DFT results

Pt₄AuNi₅ (space group P4/mmm), non-spin-polarized; PBEsol; length of lattice vector a 2.702 Å; c 17.70 Å; density 16.32 g cm⁻³; mean nearest-neighbor separation 2.595 Å
stannite Cu₂CdGeSe₄ (space group I-42m), (001)-plane biaxial strain: -1%; PBEsol; E(ε) − E(0) 1.161 meV atom⁻¹
MgCu₅ (space group P-62m); EAM (force field); G_Hill 19.62 GPa; Hill-averaged Young's modulus 55.37 GPa; c11 107.2 GPa; c12 88.55 GPa; c13 94.50 GPa; c33 215.7 GPa
C₇H₈N₄S (space group P2₁); r2SCAN+D3(BJ); average volume per atom 10.0 Å3/atom; vs measured: volume = 10.49 Å³/atom (296 K, diffraction)
Ba4Al6O12S (space group I-43m); MACE-MPA-0 (machine-learned potential); lowest optical phonon frequency at Γ (imaginary shown as negative) 67.90 cm⁻¹
FeCuNi₅ (space group Imm2); SevenNet-0 (machine-learned potential); average volume per atom 10.9 Å3/atom
TaW₃Se₈ (space group Pmm2); optPBE-vdW; density of states N(E) averaged over approximately EF ± 0.4 eV 0.317 states/eV per atom
Sc3Al2Ga2N7 (space group R3m); MACE-MPA-0 (machine-learned potential); c44 100.5 GPa; isotropic Poisson ratio (VRH) 0.278; longitudinal sound speed in the polycrystalline material 8.645 km s⁻¹; shear sound speed (polycrystalline) 4.795 km s⁻¹; Debye temperature derived from elastic moduli 735.2 K
Ta₂Nb₃Hg (space group Cmmm); PBEsol (remark: without LO-TO splitting); highest optical phonon frequency at Γ 219 cm⁻¹
Ba3ZrTi2O9 (space group Pmm2); HSE06; calculated smallest direct gap 4.008 eV
ScPtCo₂ (space group P4/mmm); HSE06 (remark: without LO-TO splitting); highest optical phonon frequency at Γ 262 cm⁻¹
Ta₂Co₈NiGa (space group P3m1); MACE-MPA-0 (machine-learned potential) (remark: without LO-TO splitting); highest optical phonon frequency at Γ 340 cm⁻¹
MnGaSi (space group Pnma); HSE06; calculated energy gap 1.82 eV
Mn3B4 (space group Immm), -1.6% biaxial strain in the (100) plane; MACE-MPA-0 (machine-learned potential); average volume per atom 7.4 Å3/atom; vs measured: unstrained Mn3B4 (Immm): volume = 8.24 Å³/atom (diffraction)
K2ScAlF4Cl4 (space group I4/mmm); PET-MAD-S 1.6 (machine-learned potential); lowest optical phonon frequency at Γ (imaginary shown as negative) -39.51 cm⁻¹
La₆AsP₄Bi (space group C2/m); r2SCAN; average distance from the La site to its 6 nearest neighbors 3.096 Å
Fe2CoGe (space group P4/mmm); PBEsol; ΔEf -0.14 eV/atom
Y₂Co₅P₂ (space group P4/mmm), (001)-plane biaxial strain: -3%; PBEsol; strain perpendicular to the (001) plane 3.008 %
MoRh₂Al₅ (space group Cm); HSE06; density of states N(E) averaged over approximately EF ± 0.2 eV 0.283 states/eV per atom
HfMn₂As₂ (space group I4/mmm), (110)-plane biaxial strain: +1%; HSE06; calculated energy gap 0.00 eV
HfSnO₄ (space group P-3m1); HSE06+D3(BJ); calculated energy gap 3.58 eV
Rb2SrSn2S4 (space group C2/m), +2% biaxial strain in the (001) plane, other dimensions held; evGW@r2SCAN; calculated energy gap 2.09 eV
Sr2NiAuAl4 (space group Amm2); HSE06; density of states N(E) averaged over approximately EF ± 0.2 eV 0.385 states/eV per atom
MoRu₅ (space group Cmmm), (001)-plane biaxial strain: +2%; r2SCAN; length of lattice vector a 3.888 Å; b lattice parameter 11.74 Å; c 3.731 Å; density 11.72 g cm⁻³; mean nearest-neighbor separation 2.675 Å; minimum first-shell distance around Ru 2.665 Å
K2NiF4-type Ba₂ZrO₄, [001]–[100] shear strain: +1.5%; GLLB-SC (remark: doubtful); directionally averaged hole effective mass (harmonic mean) 1.705 m_0
ScInSi₂O₇ (space group Imma); LAK; electron effective mass 0.54 m_0
SnSiN2 (space group Ima2); evGW0@PBEsol; calculated energy gap 1.27 eV
PbZnOTe (space group P63mc); PBEsol; average volume per atom 22.6 Å3/atom
ZrPtNi3Pd (space group Cm), Cm order with 33% unlike pairs; HSE06; calculated energy gap 0.00 eV
BeHg₄Se₃S₂ (space group Imm2); SG4; ΔEf -0.24 eV/atom
CaCoNiGe₂ (space group I-4m2), (001)-plane biaxial strain: -3%; HSE06; calculated energy gap 0.00 eV
MoNi₂Ga (space group P4/mmm); r2SCAN; average volume per atom 12.4 Å3/atom